{"compound": "Nb3S4", "space_group": "P-3m1", "system": "sheet, 1 layer", "method": "LDA", "work function [eV]": 5.92}
{"compound": "U3O8", "space_group": "Cmmm", "method": "HSE06", "remark": "doubtful", "theoretical band gap [eV]": 1.53, "lab value": "U3O8 (Amm2): band gap = 1.89 eV (film, UV-vis spectroscopy)"}
{"compound": "Al3P2As", "space_group": "P-4m2", "system": "neutral V_Al (site 4 of 4), 48-site supercell, all Δμ = 0 relative to the elemental phases", "method": "MACE-MPA-0 (machine-learned potential)", "formation energy [eV]": 3.54}
{"compound": "V2TiSe6", "system": "Bi_V in a sheet, 1 of 6 replaced", "method": "TM", "density of states within about 0.4 eV of the Fermi level [states/eV per atom]": 0.463, "spin polarisation near the Fermi level [%]": 18.57, "net spin moment of the cell [μB]": 5.308, "largest spin moment on one atom [μB]": 1.305}